Compound, Symmetry, System, Theory, Remark, Result, observed
low-density amorphous InGaZnO₄ (5.24 g/cm³), -, "Ga atom (bonded to 4 O; 3.67 Å from the defect) at interstitial H (charge +1; as a hydroxyl; nearest metals Ga at 2.4 Å, Zn at 2.4 Å, In at 3.1 Å, Ga at 3.3 Å and Ga at 3.3 Å)", HSE06 on r2SCAN geometries, "such values missed their lab check; a learned potential made the glass; the sign means little, as η is near 1", quadrupole coupling C_Q of ⁷¹Ga -12.6 MHz, -
single Cu interstitial in bond-switching amorphous SiO₂ of ordinary density, -, "energetically preferred site of each cell, arithmetic mean over cells", r2SCAN+rVV10 on r2SCAN geometries, not checked against measurements; the glass is a bond-switching model, transition level above valence band (+2/+1) 0.50 eV; transition level above valence band (+1/-1) 4.29 eV, -
the gas-phase protolysis SiCl(CH3)3 + HCOOH → Si(CH3)3(OCHO) + HCl, -, -, CCSD(T)//ωB97X-D3(BJ), the same calculation in ωB97M-V missed its lab check on activation energies, "activation enthalpy at 298 K (from separated reactants, singlet path) 100.1 kJ/mol", -
trigonal lithium niobate, -, Ce at the Li position, r²SCAN, this charge state isn't settled, "distance from the Ce atom to its nearest neighbour, O (charge +3) 2.15 Å; displacement of the Ce atom from the lattice site (charge +3) 0.44 Å; distance from the Ce atom to its nearest neighbour, O (charge +2) 2.23 Å; displacement of the Ce atom from the lattice site (charge +2) 0.57 Å; distance from the Ce atom to its nearest neighbour, O (charge +1) 2.20 Å; displacement of the Ce atom from the lattice site (charge +1) 0.67 Å", -
tetragonal P42/nmc Hf₀.₅Zr₀.₅O₂ with Ce substituting 6.25% of the cations, -, "in-plane cell vectors of the polar phase's (111) plane scaled by +2% biaxial strain, own orientation of lowest energy, one special quasi-random Hf₁₅Zr₁₅Ce₂O₆₄ cell", HSE06 on r2SCAN+rVV10 geometries, "not checked against measurements; the tetragonal cell is distorted, and is tetragonal only on average", highest filled level relative to the polar Pca21 film's (aligned at the anions) -0.08 eV; lowest empty level relative to the polar Pca21 film's (aligned at the anions) 0.04 eV, -
α-quartz silica, #154, "Au at the Si position, charge 0, spin 1/2, about C1 symmetry, nucleus: Si with 4 O at 1.60 to 1.65 Å, 4.81 Å from the atom with the most spin", HSE06, -, net spin on the atom (in its Voronoi cell) -0.002 electrons; net s spin on the atom (in its PAW sphere) -0.002 electrons; net p spin on the atom (in its PAW sphere) -0.004 electrons; net d spin on the atom (in its PAW sphere) 0.001 electrons, -
"shorted PbTiO₃-based FeCAP (P4mm phase, (001) orientation) with Pt(001) electrodes", -, "17 cation planes thick, ending in TiO2, fcc Pt strained to fit the film, abrupt single-domain model, with Zr in place of all the outermost cations at its top interface, polarized away from the top interface", RPBE on r2SCAN+rVV10 geometries, not checked against measurements, out-of-plane electric field in the film (negative if it opposes the polarization) -0.1 MV/cm, -
titanium carbide (TiC), #225, "Si at the C position, chemical potentials bounded by the elemental phases or spontaneous vacancy formation, competing compounds not considered", optB86b-vdW on r2SCAN geometries, not checked against measurements, "solution energy (Ti-rich, Si from bulk Si) 2.42 eV; solution energy (C-rich, Si from bulk Si) 3.28 eV", -
an O vacancy near the interface of SiO2 on Si(110), -, "2.6 Å into the amorphous SiO2 from interface 2, at a site bonded to 2 Si, Fermi level at the VBM of Si, against O2 molecules", HSE06, one site in one model; probably a metastable form; not checked against measurements, formation energy (charge +2) 5.89 eV; formation energy (charge +1) 6.68 eV, -
monoclinic HfO2, P21/c, "Sr on Hf's site next to interstitial H, net spin 0 μB at charge +1 and 1 μB at charge 0", r²SCAN, "one charge is never the lowest (negative U); the carrier changes its orbital on the way; from an extrapolated curve; such barriers missed their lab check, and real ones can be far lower", classical capture barrier from the configuration-coordinate curves (electron capture at charge +1) 0.03 eV; Marcus capture barrier (electron capture at charge +1) 0.01 eV, -
gaseous IrS2⁻, -, "singlet, anion of: iridium disulfide", PBE0-D3(BJ)//ωB97X-D3(BJ), -, electronic energy of the triplet relative to the singlet 0.47 eV, -
amorphous In-Zn oxide (In:Zn = 5:1), -, "O atom (bonded to 2 In and 2 Zn; 3.95 Å from the defect) at interstitial H (charge +1; as a hydroxyl; nearest metals In at 2.6 Å, In at 2.7 Å, In at 2.7 Å, In at 2.8 Å and In at 3.0 Å)", r²SCAN, "such values missed their lab check; a learned potential made the glass; the sign means little, as η is near 1", quadrupole coupling C_Q of ¹⁷O -1.68 MHz; field-gradient asymmetry η 0.91, -
"germanium-doped tetragonal ZrO₂ (P42/nmc) at 6.25% cation substitution, dopants stacked in consecutive adjacent cation planes normal to the polar structure's b axis", -, "σ = 0, Zr₃₀Ge₂O₆₄ supercell", HSE06 on r2SCAN+rVV10 geometries, the same calculation in r2SCAN+rVV10 missed its lab check, energy relative to the polar Pca21 phase -34.9 meV per formula unit, -
otherwise H-terminated Si(001)-2×1, -, "band of the bend of SiH bonded to Cl and two Si (the higher in wavenumber of 2 such; one mode per cell) at the reacting site before the step Cl* + H* → HCl(g) (with both atoms from the first of two neighbouring top atoms that aren't dimerised (SiH-Cl and GeH-H); each site atom also has an outer H), lateral cell size 2.4 nm²", PBEsol, not checked against measurements, "infrared intensity (per cell, field normal to the surface) 13 km/mol", -
platinum silicide (PtSi), #62, "unsupported (010) film with a thickness of 0.54 nm, made, conduction along [001] at 300 K, 3 atomic planes thick", r²SCAN, not checked against measurements, ballistic conductance per width (Fermi level shifted by -0.2 eV) 3.33 G₀/nm; ballistic conductance per width (Fermi level shifted by -0.1 eV) 3.34 G₀/nm; ballistic conductance per width (Fermi level shifted by +0.1 eV) 3.06 G₀/nm; ballistic conductance per width (Fermi level shifted by +0.2 eV) 3.12 G₀/nm, -
(213̄4) twin boundary in Mg-type Ru, -, -, r²SCAN, -, "radius of the largest interstitial hole, to the nearest nucleus 2.12 Å", -
amorphous Al2O3 with 7.2 OH per nm², -, "MoCl5 adsorbed on a full inhibitor layer of dichlorodimethylsilane (bound by SiMe2Cl2 + H* → SiC2H6Cl* + HCl; 3.6 per nm²), 1.11 nm² cell", transition-state theory on HSE06-D3(BJ)//r2SCAN+rVV10, not checked against measurements; one patch of a glass that a learned potential made; the slab has a lower form; with estimated vibrations, log10 of the rate constant of molecular desorption in s⁻¹ (250 °C) 11.8; log10 of the rate constant of molecular desorption in s⁻¹ (400 °C) 12.9, -
wurtzite ZnO, P63mc, "N on O's site next to N on O's site, charge -1, spin 1/2, about Cs symmetry, nucleus: Zn with 1 N at 1.94 Å and 3 O at 1.99 to 2.02 Å, 1.94 Å from the atom with the most spin, mean of 2 alike", r2SCAN on HSE06 geometries, the isotropic part lacks core polarization, isotropic ⁶⁷Zn hyperfine coupling a -0.20 MHz; axial ⁶⁷Zn hyperfine coupling b (A∥ = a + 2b) 3.21 MHz, -
β-silicon nitride, -, "Si interstitial, N↑ − N↓ equivalent to 1 μB at q = +3 and 0 μB at q = +2, higher-lying local minimum at q = +2", DD-r2SCAN, -, mass-weighted displacement ΔQ between the charge states (+3/+2) 1.89 amu^½ Å; largest displacement of an atom between the charge states (+3/+2) 0.27 Å, -
monolayer ZrS₂ on monolayer H-MoTe₂ in antiparallel AbA AcB stacking, -, "stacking written from the bottom layer up, anion sites capitalized, lattice mismatch fully accommodated by strain", HSE06-D3(BJ) on r2SCAN+rVV10 geometries, "not checked against measurements; sensitive to the layer spacing, which this method didn't relax", energy relative to AbA BaC stacking 116.86 meV per unit cell, -
m-zirconia, -, "Hg at the Zr position, charge -2, atom: Zr with 7 O at 1.96 to 2.33 Å, 3.9 Å from the defect", HSE06 ΔSCF on r2SCAN geometries, "such values missed their lab check, which had only other elements", core-level Zr 3d binding-energy shift (relative to the perfect crystal) -0.56 eV, -
clean (100) surface of TiN, -, "reaction [C2F3O2]* + MoCl5 → Cl* + [C2F3O2]MoCl4* at a full inhibitor layer of CF3COOH (bound by CF3COOH → C2O2F3* + ½ H2; 5.6 per nm²), lateral cell area: 1.78 nm²", r2SCAN+rVV10, "not checked against measurements; from a constrained structure, not a true saddle", transition-state energy (relative to the separated reactants) 3.29 eV; activation barrier (from the adsorbed state) 3.66 eV, -
gas-phase reaction Sb(CF3)3 → Sb(CF3)2 + CF3, -, -, PBE0-D3(BJ), -, bond dissociation enthalpy at 298 K 213.4 kJ/mol; reaction entropy at 298 K and 1 bar 187 J/(mol K), -
"shorted VN/PbTiO₃/VN ferroelectric capacitor (tetragonal P4mm film, all layers (001)-oriented)", -, "17 cation planes thick, ending in TiO2, rock-salt VN strained to fit the film, abrupt single-domain model", spin-polarized r2SCAN+rVV10 on geometries relaxed without spin, "the same calculation in HSE06 missed its lab check; the electrode is strained by up to 5.3%; sensitive to the k-mesh; carriers spilled into the film in r2SCAN+rVV10, so barriers and fields reflect a pinned band edge, not the interface", electron barrier (interface that the polarization points away from) 0.30 eV; electron barrier (interface that the polarization points toward) -0.36 eV; hole barrier (interface that the polarization points away from) 1.69 eV; hole barrier (interface that the polarization points toward) 2.35 eV, -
Hf-O bond breaking by aqueous HF/H₃O⁺ etchant in the Hf(OH)₃-OSi(OH)₃ cluster model of Hf silicate, -, "extra explicit H2O: 3, etchant: 1 mol/L, preassociated, pathway: metal binds incoming ligand first", ωB97M-V/SMD//B3LYP-D4, "this method missed its lab check; the change with temperature is unreliable; the metal has fewer neighbors than in many solids, so may react far more easily than its film; the metal may hold too few waters; ωB97M-V's barriers on metals are below measured ones; forms with a further bridge, which can be much lower, were left out", "Gibbs energy barrier at 80 °C (largest rise from the reactants or any minimum reached first) 65.0 kJ/mol; log10 of the Eyring rate per bond in s⁻¹ (80 °C, 1 mol/L of preassociated etchant) 3.2", -
interstitial O at a Σ17 61.9° (1 5̄ 5)/(7̄ 1̄ 1) asymmetric GB in bcc Mo, -, "position 7 in the MLIP stability order of 60 sites (most stable = 1), coverage of 0.71 solute atoms per nm²", PBEsol, not checked against measurements; the solute changed the boundary's structure, segregation energy from its most stable site in bulk Mo (negative if bound) -2.30 eV, -
Mn-doped Rh Σ5 (210)[001] symmetric tilt grain boundary (fcc), -, solute concentration at the boundary of 1 atom/0.81 nm², PBEsol, the same calculation in r2SCAN missed its lab check, segregation energy from a substitutional site in bulk Rh (negative if bound) (most stable site) 0.15 eV, -
"amorphous multicomponent oxide with In, Ga and Zn cations in a mole ratio of 1:3:2", -, "Ga atom (bonded to 4 O; 3.51 Å from the defect) at interstitial H (charge -1; as a hydroxyl; nearest metals Ga at 2.4 Å, Zn at 2.6 Å, In at 2.9 Å, Zn at 3.0 Å and Zn at 3.0 Å)", r²SCAN, "such values missed their lab check; a learned potential made the glass; metals trap two of the electrons, and in HSE06 such forms are almost never as stable as charge +1; includes a lasting rearrangement of the glass", quadrupole coupling C_Q of ⁷¹Ga 9.9 MHz; field-gradient asymmetry η 0.46, -
Cu₂HfIn, #225, -, PBEsol, -, lattice constant a 6.3146 Å, "a = 6.351 Å (single crystal, single-crystal X-ray diffraction)"
first transition state (TS1) along the pathway by which HF breaks the Ge–Te bond of GeH₂(OH)-TeGeH₃ (a cluster representing GeTe) in water, -, "3 further explicit waters, etchant at 1 mol/L, associative path; at this point: Ge-F forms and 2 H transfers", B3LYP-D4/C-PCM, -, Ge-Te distance (bond to the leaving group) 2.734 Å; magnitude of the imaginary frequency 269 cm-1; Ge-F distance (forming bond) 2.116 Å; angle between the forming bond and the bond to the leaving group 178 degrees, -
CH₃N(CH₂)CH₂C(CH₂)O* dissociation into CH₂C(CH₂)O* and CH₃NCH₂* on Cu(111), -, -, harmonic transition-state theory on r2SCAN+rVV10//rev-vdW-DF2, the same calculation in rev-vdW-DF2 missed its lab check on barriers, "log10 of the forward rate constant in s⁻¹ (200 °C) 1.5; log10 of the forward rate constant in s⁻¹ (300 °C) 3.7; log10 of the forward rate constant in s⁻¹ (400 °C) 5.3; log10 of the backward rate constant in s⁻¹ (300 °C, per site at unit coverages) 1.4", -
gas-phase dissociation CrO2Me2⁺ (rearranged) → Cr(O)Me2⁺ + O, -, -, ωB97M-V//ωB97X-D3(BJ), "not checked against measurements; unsure, as CCSD(T) disagrees; the double hybrid and the other functionals disagree", dissociation energy at 0 K 5.21 eV, -